With r²SCAN, we obtain for GdBiV<sub>5</sub>O<sub>14</sub>(PO<sub>4</sub>) [P1] a D<sub>calc</sub> of 3.98 g/cm^3, a decomposition energy ΔE<sub>d</sub> (compound minus competing phases) of 67 meV atom⁻¹ and an atomization energy per atom of 5.74 eV/atom.
With r²SCAN, we obtain for W<sub>3</sub>C<sub>2</sub> [P31m] a shear elastic modulus of 195 GPa and a Young's modulus (Y) of 494 GPa.
Calculations on Ta<sub>4</sub>Si<sub>3</sub>O<sub>16</sub> [I-43m] with r²SCAN yield a D<sub>calc</sub> of 6.69 g/cm^3, a decomposition energy ΔE<sub>d</sub> (compound minus competing phases) of 60 meV atom⁻¹ and an atomization energy per atom of 6.97 eV/atom.
With r²SCAN+rVV10, we obtain for HgMoTe2 [P63/mmc] a D<sub>calc</sub> of 8.51 g/cm^3 and an atomization energy per atom of 3.14 eV/atom.
Calculations on CsMgPO<sub>4</sub> [Pnma] with a hybrid's calculation of manganese's light (HSE06 ΔSCF on r²SCAN+U's structure, scaled to measurement) yield a Mn²⁺ photoluminescence (PL) energy of 2.04 eV.
With r²SCAN, we obtain for a (0 0 1)-oriented surface of Ca<sub>5</sub>Ga<sub>6</sub>V<sub>4</sub>O<sub>24</sub> [I4<sub>1</sub>22] (remark: may be polar) a surface energy per unit area of 1.1 J/m2.
Calculations on the (20-3) surface of Y4Hf5N10 [C2/m] with r²SCAN yield a surface energy per unit area of 1.4 J/m2.
Calculations on YCo [R-3m] (elements: metals) with r²SCAN (remark: another defect is cheaper) yield a lowest formation energy of an A<sub>B</sub> + B<sub>A</sub> antisite defect pair of 4.47 eV.